DFT results

revPBE run on RuFeSi4 in R-3m, #166 finished: volume = 14.3 Å³/atom
DFT-PBEsol run on zincblende cadmium selenide in F-43m, #216, -1% biaxial strain in the (001) plane finished: volume = 28.1 Å³/atom; vs expt.: unstrained CdSe (P63mc): volume 28.05 Å³/atom (diffraction)
rev-vdW-DF2 run on Sn3SeO6 in P-1, #2, +1.6% biaxial strain in the (001) plane finished: volume = 16.6 Å³/atom
DFT (r2SCAN) run on Ga4As3P in P-43m finished: volume = 22.1 Å³/atom
DFT-PBEsol run on Cu2CdSnO4 in P-3m1, #164, +1.2% biaxial strain in the (0001) plane finished: volume = 14.7 Å³/atom
r²SCAN+rVV10 run on AlB3N4 in C2/m, #12, +0.5% biaxial strain in the (001) plane finished: volume = 9.0 Å³/atom
DFT-PBEsol run on hexagonal close-packed rubidium finished: volume = 86.4 Å³/atom; vs expt.: Rb (Im-3m): volume 88.56 Å³/atom (90 K, diffraction)
PBE+U run on GdNi4Cd2 in I4/mcm, #140 finished: volume = 16.6 Å³/atom
GFN1-xTB (tight binding) run on Sn2Si5 in Imma, #74 (remark: doubtful: it relaxed to a cell whose proportions differ from the given one's by over 8%) finished: volume = 24.5 Å³/atom
MACE-MPA-0 (machine-learned potential) run on Ge3Si in P63mc, #186, -2.4% biaxial strain in the (0001) plane finished: volume = 21.8 Å³/atom
DFT-PBE run on Y2InN3 in P-3m1, #164 finished: volume = 14.2 Å³/atom
PET-OMAD-S+D3(BJ) (machine-learned potential) run on W2S3Se in Pmm2, #25, +1% uniaxial strain along [001] finished: volume = 17.2 Å³/atom